First-principles data

At the PBE level, RuNb4 in I4/mmm, #139 (at 3 GPa) shows a lattice parameter along the a axis of 2.826 Å, a cell length c of 21.63 Å, a ρ of 9.085 g cm⁻³, an average nearest-neighbor distance ⟨d_NN⟩ of 2.771 Å and an average distance from the Nb site to its 12 nearest neighbors of 2.945 Å. At the PBEsol level, BiCrO3 in R32 (-3% uniaxial strain along [0001], other dimensions held) shows an average nearest-neighbor distance ⟨d_NN⟩ of 2.050 Å, a minimum first-shell coordination distance d_min of Bi of 2.250 Å and a longest center-to-vertex distance in the Bi coordination polyhedron of 2.460 Å. According to PBE+D3(BJ), ZrMoS4 in P-6m2, #187 (remark: doubtful) has a density of states N(E) averaged over approximately E_F ± 0.2 eV of 0.175 states/eV per atom. At the r2SCAN level, ZnO in P63/mmc, #194 (remark: doubtful: it includes the strain energy of another functional's geometry) shows an energy relative to wurtzite of 290.5 meV/atom. At the PBE level, LaAlTa2S8 in Cm (remark: doubtful) shows a harmonic mean of the directional hole effective masses of 2.433 mₑ. According to RPBE, NbP in P63/mmc, #194 has a theoretical band-gap energy of 0.00 eV. In the lab, NbP (I41md) shows a band gap of 0 eV (a metal, no gap). According to PBE+D3(BJ), LaAlS3 in I-4m2, #119 (lattice fixed to that of LaAlSe3) has a bulk modulus B of 37 GPa. According to PBE, BaTi2HfO6 in R3, #146 (remark: doubtful) has a total magnetic moment per atom of 0.20 Bohr magnetons per atom. At the SevenNet-0 (machine-learned potential) level, Pb2NCl in R-3m, #166 (at 3 GPa) shows a V/N of 21.9 Å3/atom. According to PBEsol, B2 RhMn has a V/N of 13.3 Å3/atom. Measurements on it find a volume of 14.20 Å³/atom (diffraction). According to PBE, HfGeO4 in Cmmm, #65 has a bulk modulus B of 208 GPa. Experiment gives HfGeO4 (I41/a) a bulk modulus of 242 GPa (high-pressure angle-dispersive powder X-ray diffraction). At the PBEsol level, CrTiCN in Cm, #8 shows a lattice parameter along the a axis of 5.062 Å, a lattice parameter b of 2.991 Å, a cell length c of 5.043 Å, a ρ of 5.825 g cm⁻³, an average nearest-neighbor distance ⟨d_NN⟩ of 2.052 Å and a conventional unit-cell parameter β of 110.0 °. At the r2SCAN level, CsNaBeF4 in P63 (remark: doubtful) shows an average nearest-neighbor distance ⟨d_NN⟩ of 1.859 Å and a lattice parameter along the a axis of 5.539 Å. According to LDA, AuAlNI in R3m, #160 (remark: doubtful: it relaxed to a cell whose proportions differ from the given one's by over 8%) has an enthalpy of formation of -0.46 eV per atom. At the PET-OMat-S (machine-learned potential) level, Sr2ZrHfO6 in I4/m (+1.5% biaxial strain in the (110) plane) shows a strain energy per atom of 6.702 meV/atom and an average in-plane normal stress (+ tensile, − compressive) of 4.960 GPa. At the PET-OMat-S (machine-learned potential) level, FeCoB2 in I-4m2, #119 shows a shear modulus (VRH average) of 146.4 GPa, a Young's modulus E in the Hill approximation of 371.7 GPa, an elastic stiffness c11 of 390.6 GPa, an elastic stiffness c12 of 204.6 GPa, an elastic stiffness c13 of 182.7 GPa and an elastic stiffness c33 of 506.3 GPa.